DFT results

r2SCAN+rVV10 gives C substituting for Se in Ti5Se4 in I4/m (1 in 12) a DOS near E_F (about ±0.4 eV) of 0.754 states/eV per atom.
PBEsol predicts that the (11-20) face of Mg2LaAu4Zn in R-3m (4.5 Å thick layer) has a DOS near E_F (about ±0.2 eV) of 0.631 states/eV per atom.
HSE06+D3(BJ) gives a 2D form of platinum disulfide in P63mc (layer count 2) a calculated direct band gap of 2.268 eV.
rVV10 gives Ga2TeSe4 in C2/m a harmonic mean of the directional hole effective masses of 0.461 m₀, a modulus of rigidity (Hill average) of 13.72 GPa, a Young's modulus E in the Hill approximation of 34.39 GPa, a highest Γ-point phonon frequency of the simulation cell of 275.6 1/cm and a Poisson's ratio (Hill) of 0.253.
HSE06 gives Co3Ni3Cu in P63/m a DOS near E_F (about ±0.4 eV) of 0.350 states/eV per atom, a spin polarisation of the electronic states near the Fermi level of -39.74 % and a maximum spin magnetic moment on a single atom of 2.162 Bohr magnetons.
PBEsol predicts that the (100) face of CaCuAl in Pnma (7.0 Å thick layer) has a workfunction of 3.8 eV.
PET-MAD-S 1.6 (machine-learned potential) gives Ca2AgAu3Ge2S4Se4 in P2 a highest Γ-point phonon frequency of the simulation cell of 354.3 1/cm.
LDA gives the (11-20) face of Ti4AlSiN2 in P-6m2 (5.9 Å thick layer) a workfunction of 3.6 eV.
r2SCAN predicts that NaCaClBr2 in Cmcm has a formation energy of -2.3 eV atom⁻¹.
PBEsol+SOC predicts that N substituting for O in ZnO in Pm-3n (1 in 12) has a cell spin magnetic moment of 0.997 Bohr magnetons, a maximum spin magnetic moment on a single atom of 0.296 Bohr magnetons and a largest absolute orbital contribution to an atom's magnetic moment of 0.001 Bohr magnetons.
r2SCAN gives neutral V_In (site 2 of 2) in In2BiSbTe4 in P2/m (simulation box of 32 atoms) a calculated electronic gap between occupied and empty levels of 0.000 eV.
PBEsol predicts that Ag3ScBi2 in C2/m has a lattice constant a of 8.036 Å, a lattice constant c of 7.044 Å, a density of 9.937 g/cm³, a nearest-neighbor distance averaged over all atoms of 2.897 Å and an average distance d_avg from Ag to the 7 nearest atoms of 2.903 Å.
MACE-MPA-0 (machine-learned potential) gives ZrNb5Au2 in P-4m2 a transverse sound velocity v_t of the polycrystalline aggregate of 2.388 km/s and a Debye temperature from elastic constants of 302.6 K.
PET-OMat-S (machine-learned potential) predicts that the (11-20) surface of Ba4Rh2AuZn in P-6m2 (9.0 Å film) has a γ_surf of 0.4 J m⁻².
r2SCAN+rVV10 predicts that ScTi5Co6 in Immm (remark: doubtful: it includes the strain energy of another functional's geometry) has a formation energy of -0.4 eV atom⁻¹.
PET-OMAD-S (machine-learned potential) gives the (100) face of SrPdIn4 in P21/m (4.4 Å thick layer) a γ_surf of 0.8 J m⁻².
PBEsol gives the (001) face of AuBiAs in P213 (9.8 Å thick layer) a workfunction of 4.2 eV.
r2SCAN gives the (10-10) face of TiRu3Al2 in P-3m1 (11.1 Å thick layer) a γ_surf of 2.8 J m⁻².
r2SCAN gives neutral V_O (site 2 of 8) in ordered AlTa0.5Nb0.5O4 in Cm (36-atom cell, chemical potentials of the pure elements) a defect formation energy of 6.4 eV.
r2SCAN+rVV10 gives the (001) face of TlFeBr3 in Pnma (15.1 Å thick layer) a maximum spin magnetic moment on a single atom of 3.605 Bohr magnetons.
HSE06 predicts that the (001) face of NiVO4 in C2/m (6.0 Å thick layer) has a net spin moment of 0.2 Bohr magnetons per atom.
HSE06 gives Nb_Mo in molybdenum phosphide in P3m1 (1 out of 18) a DOS near E_F (about ±0.4 eV) of 0.333 states/eV per atom.
As measured, SrSiO3 (C2/c) has a = 12.305, b = 7.129, c = 10.861 Å (single crystal, single-crystal diffraction, on the paper's own axes). HSE06 predicts that α-strontium metasilicate has a lattice constant a of 12.37 Å, a b of 7.168 Å, a lattice constant c of 10.90 Å and an interaxial angle β in the conventional cell of 111.6 °.
HSE06 gives a slab cut parallel to the (11-20) plane of ScMoC2 (~8 Å thick, indexed on the ordered crystal's axes, outermost Sc replaced by Y) a calculated E_gap of 0.0 eV.
HSE06 gives ordered Hf0.5Ti0.5NbCoSi2 in Cm a calculated E_gap of 0.0 eV.
HSE06 predicts that the (100) face of BiAs3Se6 in P21/m (21.9 Å thick layer) has a calculated E_gap of 0.8 eV.
PBEsol gives PuAl2 in Fd-3m a maximum spin magnetic moment on a single atom of 4.889 Bohr magnetons.
BEEF-vdW predicts that a neutral Mn vacancy (site 2 of 2) in Mn4FeAl5 in P4/mmm (40-atom cell) has a DOS near E_F (about ±0.4 eV) of 0.786 states/eV per atom, a spin polarisation of the electronic states near the Fermi level of -36.68 %, a cell spin magnetic moment of 34.32 Bohr magnetons and a maximum spin magnetic moment on a single atom of 2.386 Bohr magnetons.
r2SCAN predicts that neutral V_B in Hf2BTe in R-3m (simulation box of 28 atoms) has a mean outward relaxation of the nearest neighbours around the defect of 0.097 Å and a maximum host-atom displacement of 0.111 Å.
SCAN+rVV10 predicts that Ge2Bi3SbTe8 in Cm (remark: doubtful: it includes the strain energy of another functional's geometry) has a formation energy of -0.1 eV atom⁻¹.
r2SCAN predicts that Cs2LiAgBrCl3 in Pmm2 (remark: doubtful: the cell and its end members may not have kept one structure) has a ΔE_mix vs. P4mm Cs2LiAgBr4 and P4mm Cs2LiAgCl4 of 6.619 meV atom⁻¹.
BEEF-vdW predicts that neutral V_In (site 2 of 2) in ordered In1.5Al0.5NP in Pmm2 (simulation box of 32 atoms) has a DOS near E_F (about ±0.4 eV) of 0.324 states/eV per atom.